{"compound": "tetragonal CaTiO3", "space_group": "I4/mcm", "system": "-0.75% uniaxial strain along [110]", "method": "r2SCAN+D3(BJ)", "V/N [Å³ per atom]": 11.0, "experiment": "unstrained CaTiO3 (I4/mcm): volume 11.76 Å³/atom (298 K, diffraction)"}